Simulation summary

L21 Mn2VAl
functional: optB88-vdW
lattice constant a: 5.794 Å
observed: a = 5.897 Å

CeIn3 [Pm-3m]
functional: rev-vdW-DF2
lattice constant a: 4.678 Å
observed: a = 4.689 Å (Cu3Au type)

CaCuP2O7 [P21/c]
functional: PBEsol
lattice constant a: 5.232 Å
lattice constant b: 8.021 Å
lattice constant c: 13.218 Å
cell angle β: 111.48 degrees

Cs3As [P63cm]
functional: r2SCANh
lattice constant a: 10.848 Å
lattice constant c: 11.244 Å
observed: a = 10.783, c = 11.147 Å (293 K, diffraction)

ZrSiO4 [I4_1/amd]
functional: PBEsol
lattice constant a: 6.619 Å
lattice constant c: 5.980 Å
observed: a = 6.604, c = 5.978 Å (powder XRD)

RbAuCl4 [C2/c]
functional: optB88-vdW
lattice constant a: 12.211 Å
lattice constant b: 5.782 Å
lattice constant c: 9.908 Å
cell angle β: 101.36 degrees
observed: b = 5.902 Å (crystal structure determination, on the paper's own axes)

IrGe [Pnma]
functional: r2SCAN-L
lattice constant a: 5.581 Å
lattice constant b: 3.642 Å
lattice constant c: 6.298 Å
observed: a = 5.605, b = 3.484, c = 6.296 Å (orthorhombic MnP-type, Pnma setting, single crystal X-ray diffraction, on the paper's own axes)

rhombohedral S [R-3]
functional: vdW-DF-cx
lattice constant a: 10.543 Å
lattice constant c: 4.126 Å
observed: a = 10.818, c = 4.28 Å

LiCrGe2O6 [P2_1/c]
functional: vdW-DF3-opt2
lattice constant a: 9.605 Å
lattice constant b: 8.717 Å
lattice constant c: 5.335 Å
cell angle β: 103.08 degrees
observed: a = 9.792, b = 8.715, c = 5.335 Å (monoclinic pyroxene, low-temperature, 2 K, neutron powder diffraction, on the paper's own axes)

Th3P4-type La3S4
functional: RPBE
lattice constant a: 8.832 Å
observed: a = 8.748 Å (Th3P4 type)

CdI2-type GeI2 [P-3m1]
functional: MS2
lattice constant a: 4.232 Å
lattice constant c: 7.222 Å
observed: a = 4.249, c = 6.833 Å (hexagonal, single crystal)

RbTbSe2 [R-3m]
functional: HSEsol
lattice constant a: 4.191 Å
lattice constant c: 23.571 Å
observed: a = 4.22, c = 23.631 Å (153 K, X-ray diffraction)

rock salt TbN
functional: HSE06+D3
lattice constant a: 4.871 Å
observed: a = 4.922 Å (powder)

monoclinic Cu2GeS3 [Cc]
functional: revPBE+D3
lattice constant a: 6.361 Å
lattice constant b: 11.107 Å
lattice constant c: 6.386 Å
cell angle β: 109.09 degrees
observed: a = 5.3 Å (on the paper's own axes)

Li3Al2 [R-3m]
functional: PBE0
lattice constant a: 4.430 Å
lattice constant c: 14.171 Å
observed: a = 4.508, c = 14.259 Å

double perovskite La2MgTiO6
functional: optB86b-vdW
lattice constant a: 5.555 Å
lattice constant b: 5.594 Å
lattice constant c: 9.615 Å
cell angle β: 125.20 degrees
observed: a = 5.564 Å (powder XRD, on the paper's own axes)